First-principles data

crystal; space group; system; method; remark; mean atomic volume [A^3/atom]; experiment
cubic Cu4LiZr; F-43m; -; mBEEF; -; 13.7; -
CoCu3Al6; P3m1; -; r²SCAN; -; 14.2; -
monoclinic CN4OZr6; C2; +1.5% (001) biaxial strain; PET-OMat-S (machine-learned potential); -; 12.6; -
HfZr2Se6; P-31c; -; rev-vdW-DF2; -; 25.0; -
thortveitite (O7Sc2Si2); -; under 3 GPa pressure; PET-OMat-S (machine-learned potential); -; 11.6; O7Sc2Si2 (C2/m) at ambient pressure: volume = 11.47 Å³/atom (diffraction)
orthorhombic Co6Ir3MoNb2; Pmmm; -2.4% (001) biaxial strain; PET-OMat-S (machine-learned potential); -; 12.7; -
Rb4AuH3; Fmmm; -; PBEsol; -; 29.6; -
PbBeZnSe3; P3m1; -; r²SCAN; -; 24.9; -
cubic Co2NbSi; Fm-3m; -; HSE06; -; 12.6; -
fct CoPt; -; +3% (001) biaxial strain; PBEsol; -; 13.2; unstrained CoPt (P4/mmm): volume = 13.34 Å³/atom (diffraction)
trigonal O9Sr3Ta2Ti; P-3m1; -1.6% uniaxial strain parallel to [11-20]; PBEsol+D3(BJ)-ATM; -; 12.3; -
monoclinic NiO4V; C2/m; +3% uniaxial strain parallel to [010]; MACE-MPA-0 (machine-learned potential); -; 11.8; -
orthorhombic Cd3GeS3Te; Amm2; -4.5% (001) biaxial strain; HSE06; -; 26.0; -
TiTaRe3; Fmm2; -2.4% biaxial strain in the (001) plane; r²SCAN; -; 15.0; -
cubic BeSe4Zn3; P-43m; -1.5% uniaxial strain parallel to [001]; PBEsol; -; 20.8; -
rhombohedral Sc4Se3Te3; R-3m; +0.75% (0001) biaxial strain; SevenNet-0+D3(BJ) (machine-learned potential); -; 25.7; -
K4Li2AlGaP4; I222; -; HSE06; -; 23.1; -
triclinic AlAsGa3P2Sb; P1; under 2 GPa pressure; HSE06; -; 22.4; -
hexagonal CuGeLa; P-6m2; -; CHGNet 0.3.0 (machine-learned potential); -; 22.2; -
rhombohedral Ag4Pt; R-3m; -; BEEF-vdW; -; 17.8; -
tetragonal NaPdSr3; I4mm; -; r²SCAN; -; 43.7; -
tetragonal CoMoPd2; P4/mmm; -; r²SCAN; doubtful; 14.0; -
orthorhombic BaMo2O11Se2; Cmc2_1; -; PBEsol; -; 15.3; -
orthorhombic BiPSr2Zn; Cmc2_1; under 4 GPa pressure; PBEsol; -; 25.9; -
monoclinic Au2La3Si4; C2/m; -; SevenNet-0 (machine-learned potential); -; 22.8; -
Pt2In; P63/mmc; -1% biaxial strain in the (0001) plane; PBEsol; -; 16.4; -
orthorhombic Ga2MgPt4Zr; Amm2; +2% (001) biaxial strain; PET-OMAD-S (machine-learned potential); doubtful: the cell isn't fully relaxed; 16.4; -
beta-InSe; -; -; rev-vdW-DF2; -; 30.1; -
LiPO2; P21/m; -; rev-vdW-DF2; -; 11.7; -
tetragonal PbSe2Zn; P4/mmm; -; PET-OMat-S (machine-learned potential); -; 25.4; -
C9H8BrNTe; P-1; -; rVV10; -; 12.1; -
monoclinic AgO5Te2; C2/c; +0.8% (001) biaxial strain; rev-vdW-DF2; -; 15.2; -